When a (110) slab of cubic zinc monoselenide (film 6.0 angstroms in thickness) is calculated with PBEsol+D3(BJ), the electron affinity χ is 3.67 eV. As measured, the (110) surface of ZnSe (F-43m) has an electron affinity of 4.12 eV ((110) face, photoemission ionisation energy minus band gap). When a thin (111)-oriented layer of LiAl3 (approx. thickness 12 Å, In instead of the outermost Al) is calculated with r²SCAN+D4, the N(E) within ~0.2 eV of E_F is 0.380 states/eV per atom.